Computed values

At the r2SCAN meta-GGA level, Sc5FeAg4 in P4/mmm shows a bulk modulus B0 of 95 GPa.

At the MACE-MPA-0 (machine-learned potential) level, ScAuGa in P-6m2 shows a bulk modulus B0 of 95 GPa.

At the PET-MAD-S 1.6 (machine-learned potential) level, Ca₂OPo in P4/nmm shows a bulk modulus B0 of 54 GPa.

At the SevenNet-0+D3(BJ) (machine-learned potential) level, HfGeO4 in C2/m shows a bulk modulus B0 of 146 GPa. When HfGeO4 (I41/a) is measured, the bulk modulus is 242 GPa (high-pressure angle-dispersive powder X-ray diffraction).